rhombohedral C2GeSi (R3m) by r2SCAN meta-GGA -> DOS near EF (about ±0.2 eV) 0.161 states/eV per atom
tetragonal Fe2Pt5Zn intermetallic (I4/mmm) by PBEsol+DMFT -> maximum PM-phase persistent d-shell moment 2.536 μ_B, largest instantaneous d-shell magnetic moment 2.787 μ_B
rhombohedral Pb3CdSnTe5 (lead cadmium tin telluride) (R3m), ordered, space group R3m, 7% unlike pairs by r2SCAN meta-GGA -> density ρ 7.519 g/cm3, average nearest-neighbor distance 3.187 Å, cell length a 4.533 Å, lattice constant c 111.0 Å
trigonal RuPt6Ag3 intermetallic (P3m1), in the RuCo6Ag3 lattice by HSE06 hybrid DFT -> DOS near EF (about ±0.2 eV) 0.624 states/eV per atom
Rn (Fm-3m), started as fcc by HSE06+D3 -> K0 2 GPa
monoclinic As2La4NbTe (P2/m), in the La4SbAs2Te lattice by r2SCAN meta-GGA -> average nearest-neighbor distance 3.058 Å, average of the 6 shortest interatomic distances from the Nb site 3.161 Å
rhombohedral Se (R-3), pressurized to 3 GPa by HSE06+D3 -> directionally averaged hole effective mass (harmonic mean) 1.367 m_0 [experimental value: Se (trigonal, P3121) at ambient pressure: hole mass = 1.4 m_e (density-of-states)]
RbCuInF6 (P-31m) by r2SCAN meta-GGA -> total magnetic moment per atom 0.13 μ_B/atom
tetragonal TaTi5Co2 intermetallic (P-4m2) by HSE06 hybrid DFT -> formation enthalpy 0.10 eV atom⁻¹
Ba5Sr3Ca2Zn2 (I4mm), I4mm order with 47% unlike pairs by HSE12s+SOC -> DOS near EF (about ±0.4 eV) 1.043 states/eV per atom
orthorhombic InTaO4 (indium tantalum oxide) (Pnc2) by MACE-MPA-0 (machine-learned potential) -> volume per atom 12.5 A^3/atom [experimental value: InTaO4 (P2/c): volume = 11.98 Å³/atom (diffraction)]
rhombohedral C2N2Ti3W (R-3m) by PET-OMAD-S (machine-learned potential) -> formation enthalpy -1.24 eV atom⁻¹
trigonal Co3Pt4Cu5 intermetallic (P3m1), uniaxial strain ε = -1.5% along [11-20] by EAM (force field) -> ΔE vs. the undeformed cell 1.195 meV per atom, applied uniaxial stress (σ > 0 for tension) -2.061 GPa
monoclinic IrSnTe4 (iridium tin telluride) (C2/m), ordered, space group P2/m, 0% unlike pairs by r2SCAN meta-GGA -> relative energy E_rel (reference: C2/m ordering) 42.29 meV per atom
orthorhombic BeHgZn3Se5 (beryllium mercury zinc selenide) (Imm2) by DFT (PBEsol) -> K0 65 GPa
tetragonal Nb2In intermetallic (I4/mmm) by HSE06 hybrid DFT -> volume per atom 19.2 A^3/atom
monoclinic InGaBi2 intermetallic (C2/m), (001) in-plane biaxial strain of +0.8% by PET-MAD-S 1.6 (machine-learned potential) -> ΔE vs. the undeformed cell 0.615 meV per atom, average in-plane stress (σxx + σyy)/2 (tensile > 0) 0.408 GPa
trigonal Pt2S3Se3Sn (P3m1) by SCAN+rVV10 -> electron effective mass 0.50 m_0
hexagonal RePt3 intermetallic (P63/mmc) by HSE06 hybrid DFT -> formation enthalpy 0.02 eV atom⁻¹
tetragonal NaAlSe2 (sodium aluminum selenide) (I4/mcm) by r2SCAN meta-GGA -> formation enthalpy -1.21 eV atom⁻¹
Fe2Cu4InGa (P4/mmm) by DFT (PBEsol) -> formation enthalpy 0.12 eV atom⁻¹
tetragonal Cu5Zn4In intermetallic (P4/mmm) by r2SCAN meta-GGA -> volume per atom 13.3 A^3/atom
tetragonal NpOSe (P4/nmm), uniaxial strain ε = +1.6% along [100] by MACE-MPA-0 (machine-learned potential) -> ΔE vs. the undeformed cell 1.698 meV per atom, applied uniaxial stress (σ > 0 for tension) 1.927 GPa
H-type La2O7Si2 by DFT (PBEsol) -> volume per atom 13.0 A^3/atom [experimental value: volume = 13.17 Å³/atom (diffraction)]